First-principles data

Formula, Symmetry, System, Theory, Remark, Result, measured
SnSi6C7, R3m, "Ga substituting for Si (site 5 of 6), 5.56% Ga", GFN1-xTB (tight binding), -, calculated widest gap in the density of states around E_F 1.861 eV; calculated E_LUMO − E_HOMO 0.000 eV, -
Ga3AlP2As2, R3m, "Ga_Al⁰, 32-atom cell", HSE06@PBE, -, calculated widest gap in the density of states around E_F 1.692 eV; calculated E_LUMO − E_HOMO 1.692 eV, -
Li2PdH4, I4/mmm, "Pd_Li⁰, 28-atom cell", HSE06, -, calculated widest gap in the density of states around E_F 0.994 eV; calculated E_LUMO − E_HOMO 0.000 eV; net μ_spin per cell 1 μ_B; maximum site-projected spin moment 0.409 μ_B, -
In2GaAlO6, P-6m2, "neutral O vacancy (next to 3 Al), 30-atom cell", HSE06@PBE, -, calculated widest gap in the density of states around E_F 1.877 eV; calculated E_LUMO − E_HOMO 0.646 eV, -
Hg3S2Te, C2, -, revPBE+D3, -, calculated widest gap in the density of states around E_F 0.323 eV; calculated E_LUMO − E_HOMO 0.323 eV, -
HfZrO4, C2/m, -, HSE06@PBE, -, calculated widest gap in the density of states around E_F 5.998 eV; calculated E_LUMO − E_HOMO 5.998 eV, -
InGaO3, R-3, -, HSE06@PBE, -, calculated widest gap in the density of states around E_F 3.286 eV; calculated E_LUMO − E_HOMO 3.286 eV, "InGaO3 (β-Ga2O3 type, C2/m): band gap = 3.3 eV (approximate)"
zinc metastannate, R32, -, PBE, -, calculated widest gap in the density of states around E_F 0.981 eV; calculated E_LUMO − E_HOMO 0.981 eV, "ZnSnO3 (R-3): band gap = 3.7 eV (powder, optical absorption)"
Hf2GeSiO8, I-4, -, HSE06@PBE, -, calculated widest gap in the density of states around E_F 6.423 eV; calculated E_LUMO − E_HOMO 6.423 eV, -
GeSb2Se4, R3m, -, rVV10, -, calculated widest gap in the density of states around E_F 0.324 eV; calculated E_LUMO − E_HOMO 0.324 eV, -
InAl5As6, P1, "Li_i⁰, 24-atom cell", LAK, -, calculated widest gap in the density of states around E_F 1.997 eV; calculated E_LUMO − E_HOMO 0.000 eV, -
rutile-type zirconia, P4_2/mnm, "O_i⁰, 24-atom cell", HSE06@PBE, -, calculated widest gap in the density of states around E_F 5.632 eV; calculated E_LUMO − E_HOMO 5.632 eV, undoped ZrO2 (phase not stated): band gap = 5.8 eV
IGZO, R3m, "Ga_In⁰, 28-atom cell", HSE06@PBE, -, calculated widest gap in the density of states around E_F 3.020 eV; calculated E_LUMO − E_HOMO 3.020 eV, undoped InGaZnO4 (R-3m): band gap = 3.5 eV (single crystal)
ordered Si0.5Ge0.5, C2/c, "Ge_Si⁰, 64-atom cell", optB88-vdW, -, calculated widest gap in the density of states around E_F 0.640 eV; calculated E_LUMO − E_HOMO 0.640 eV, "Si0.5Ge0.5 (alloy, amorphous): optical gap = 1.43 eV (film, hydrogenated a-Si,Ge:H, about 50 at.% Ge, magnetron sputtered, Tauc plot)"
Ga2Se2S, P1, "v_S⁰ (site 2 of 2), 30-atom cell", PBE, -, calculated widest gap in the density of states around E_F 1.344 eV; calculated E_LUMO − E_HOMO 1.344 eV, -
thallium iodide, I4/mmm, under +1% of biaxial strain in the (001) plane, HSE06, -, calculated widest gap in the density of states around E_F 2.939 eV; calculated E_LUMO − E_HOMO 2.939 eV, unstrained TlI (Cmcm): band gap = 2.8 eV
ordered Zr0.5Ti0.5O2, Pnc2, "Hf_Zr, 1 in 4", PBEsol, -, calculated widest gap in the density of states around E_F 3.137 eV; calculated E_LUMO − E_HOMO 3.137 eV, "undoped Zr0.5Ti0.5O2 (alloy, Pbcn): band gap = 3.65 eV (diffuse reflectance at room temperature)"
AlScInN3, P3m1, "v_Al⁰, 24-atom cell", HSE06, "doubtful: the moment doesn't fit the electron count, so bands are partly filled on this k-mesh", calculated widest gap in the density of states around E_F 1.318 eV; calculated E_LUMO − E_HOMO 0.000 eV; net μ_spin per cell 1.999 μ_B; maximum site-projected spin moment 0.439 μ_B, -
rutile (titanium dioxide), -, "In_Ti, under +1.2% of biaxial strain in the (001) plane, 1 in 8", PBEsol, -, calculated widest gap in the density of states around E_F 1.943 eV; calculated E_LUMO − E_HOMO 0.000 eV, "undoped TiO2 (rutile, P42/mnm): band gap = 3.0 eV (bulk)"
ordered In0.5Al0.5Sb, P3m1, "Se_Sb (site 3 of 6), 1 in 18", r2SCAN, -, calculated widest gap in the density of states around E_F 0.418 eV; calculated E_LUMO − E_HOMO 0.000 eV, -
tetragonal tungsten trioxide, P4/nmm, "v_O⁰ (next to 2 W), under -1% of biaxial strain in the (001) plane, 32-atom cell", revTPSS, -, calculated widest gap in the density of states around E_F 1.098 eV; calculated E_LUMO − E_HOMO 0.000 eV, "undoped WO3 (γ, monoclinic I): band gap = 2.6 eV (298 K)"
WMoSe2Te2, P3m1, "v_Se⁰ (next to 3 Mo), 24-atom cell", HSE06, "doubtful: the step to a band edge, which was taken from another method's bands, may not hold here", calculated widest gap in the density of states around E_F 0.318 eV; calculated E_LUMO − E_HOMO 0.318 eV, -
SnPt3S4Se4, P2/m, -, rVV10, -, calculated widest gap in the density of states around E_F 0.201 eV; calculated E_LUMO − E_HOMO 0.201 eV, -
Cd3BeS3Se, R3m, "As_Se, 1 in 4", HSE06, -, calculated widest gap in the density of states around E_F 1.453 eV; calculated E_LUMO − E_HOMO 0.122 eV; net μ_spin per cell 1 μ_B; maximum site-projected spin moment 0.280 μ_B, -